Simulation summary

Cs2Nb2O5S in P-1, No. 2 by r2SCAN+rVV10 -> crystallographic density Dx 4.48 g cm⁻³, energy above the convex hull of competing phases 29 meV atom⁻¹, E_coh 5.78 eV/atom
intermetallic Ti2Pd2In in P4/mbm, No. 127 by PBE -> crystallographic density Dx 8.13 g cm⁻³, energy above the convex hull of competing phases 7 meV atom⁻¹, E_coh 4.56 eV/atom, total density of states (TDOS) at EF 1.06 per eV per atom
SbIO6 in R-3 by r2SCAN+rVV10 -> heat of formation -0.76 eV/atom
ThGa in I41/amd by PBE -> heat of formation -0.51 eV/atom
thorium ruthenium boride ThRu2B2 in Fddd, No. 70, (110)-oriented surface by r2SCAN -> E_surf 1.98 J/m2
barium nickel germanide BaNi2Ge2 in I4/mmm, No. 139, (001)-oriented surface, spin polarization neglected by PBE -> E_vac − EF 1.41 eV
BaCaSiS4 in Pnma, No. 62 by r2SCAN -> heat of formation -1.78 eV/atom
h-BN strained by (+2.5, +2.5)% with C replacing B at (-1,0) and (1,2) and N at (0,1) and (1,1), O replacing N at (-1,1) and Be replacing B at (-1,1) by ΔSCF with r2SCAN (spin-purified singlet) -> zero-phonon energy E_ZPL 2.397 eV
intermetallic Ti2Rh in I4/mmm, No. 139, (103)-oriented surface by r2SCAN+rVV10 -> E_surf 2.50 J/m2
Be2TeSe in Pna2_1, No. 33 by DD-RSH-CAM -> computed Eg (DD-RSH-CAM) 3.75 eV
Os3Pd/Os(0001) surface at 100 Pa and 350 °C by RPBE (remark: counted from water less hydrogen) -> energy of O* -0.40 eV
barium ruthenium silicide BaRu2Si2 in I4/mmm, No. 139, (001)-oriented surface, another termination by PBE -> E_surf 0.91 J/m2
scheelite-type PbThV2O8 in I-4, No. 82 by r2SCAN -> heat of formation -2.81 eV/atom
praseodymium aluminum silicide Pr3Al4Si6 in P-3m1, No. 164 by r2SCAN (remark: 4f moments left out) -> total magnetic moment per atom 0.00 μ_B/atom
magnesium nickel antimonide MgNiSb in Pnma, No. 62 by r2SCAN -> computed energy gap 0.00 eV
NdNiBi in F-43m by r2SCAN (remark: 4f moments left out) -> total magnetic moment per atom 0.00 μ_B/atom
NaAlS2 in P63mc by r2SCAN+rVV10 -> total magnetic moment per atom 0.00 μ_B/atom
MoS2: monolayer MoS2 with 1 H added and 3 Mo removed, structure 227b28 by r2SCAN -> E − E_start -2.25 eV
NbN in Fm-3m by r2SCAN -> V/N 10.7 Å^3/atom [measured: volume = 10.47 Å³/atom (diffraction)]
4H-SiC, doped with 10^17.7 cm⁻³ Al, grown at 2000 °C with anion share 1 by VASP (PBEsol) -> log10 p (cm^-3) 17.24, common logarithm of the compensating charge per cubic centimetre 14.17, log10 of the solubility limit in cm⁻³ 20.53, μ − μ_sat -1.76 eV
sodium niobium oxide NaNb2O4 in Pmm2, No. 25 by r2SCAN -> crystallographic density Dx 5.00 g cm⁻³, E_coh 6.18 eV/atom, total density of states (TDOS) at EF 0.28 per eV per atom
HfO2 with a four-coordinated vacancy next to scandium under Δμ(O) = −2 eV conditions by HSE06 -> structural relaxation energy associated with the first electron 1.26 eV, optical depth of the first trapped electron 3.35 eV
thorium selenide ThSe2 in Fm-3m, No. 225, (111)-oriented surface by r2SCAN+rVV10 -> E_surf 0.58 J/m2
ScCo2B2C in I4/mmm by r2SCAN -> crystallographic density Dx 5.46 g cm⁻³, energy above the convex hull of competing phases 52 meV atom⁻¹, E_coh 6.00 eV/atom, total density of states (TDOS) at EF 0.34 per eV per atom